Within SevenNet-0 (machine-learned potential), monoclinic AgCuPdSn in Pm is found to have a lowest zone-center optical phonon frequency (negative if imaginary) of 46.87 1/cm.
Within r²SCAN+rVV10, GeHf2N4 in I-42d is found to have an electron band mass of 0.57 m₀.
monoclinic TaW5Mo2 in Pm ((010) in-plane biaxial strain of +2%) was studied in MACE-MPA-0 (machine-learned potential), where its energy relative to the unstrained structure equals 19.42 meV per atom and its mean in-plane stress σ_∥ (positive = tensile) equals 9.177 GPa.
trigonal YSc2N3 in P-3m1 was studied in PET-MAD-S 1.6+D3(BJ) (machine-learned potential), where its isotropic shear modulus μ (Hill approximation) equals 149.6 GPa, its isotropic Young's modulus in the Voigt–Reuss–Hill (VRH) scheme equals 349.7 GPa, its stiffness matrix element C11 equals 366.0 GPa, its stiffness matrix element C12 equals 79.77 GPa, its stiffness matrix element C13 equals 75.97 GPa and its stiffness matrix element C33 equals 390.9 GPa.
Within r2SCAN, orthorhombic CoPdSbAs in Pmm2 ((001) in-plane biaxial strain of +2.4%) (remark: doubtful: the k-mesh, or the interpolation on it, may be too coarse) is found to have a density of electronic states g(E) within roughly 0.2 eV on either side of the Fermi level of 0.569 states/eV per atom.
Within CHGNet 0.3.0 (machine-learned potential), tetragonal Bi2YAlO6 in P4/mmm (remark: without LO-TO splitting) is found to have a maximum zone-center phonon frequency (no LO-TO splitting) of 807 1/cm.
Within SevenNet-l3i5 (machine-learned potential), InGaAlP3 in P3m1 (+1.2% shear strain between [1-100] and [0001]) is found to have an energy relative to the unstrained structure of 0.314 meV per atom and a shear stress σ_s of 0.373 GPa.
trigonal BaMg2Bi2 in P-3m1 was studied in GW (G0W0 from PBE), where its theoretical band gap equals 1.19 eV.
Within PBE, Ru3Ir in Pmm2 (+4.5% biaxial strain in the (001) plane, other dimensions held) (remark: doubtful) is found to have an average Fermi velocity of 4.721 10⁵ m/s.
Within PET-OMat-S (machine-learned potential), orthorhombic In4PAs3 in I2_12_12_1 is found to have a ΔE relative to the P-4m2 configuration of -0.918 meV per atom.
Within revPBE, ilmenite-type SnMnO3 in R-3 (at a pressure of 7.5 GPa) is found to have an atomic volume of 12.2 Å³/atom. In experiments on SnMnO3 (R-3) at ambient pressure, the volume is 12.02 Å³/atom (diffraction).
hexagonal boron nitride in P-6m2 was studied in LDA (remark: without LO-TO splitting), where its maximum zone-center phonon frequency (no LO-TO splitting) equals 1392 1/cm. In the lab, BN (hexagonal, AA' stacking, P63/mmc) shows a highest zone-centre phonon of 1366 cm⁻¹ (Raman spectroscopy).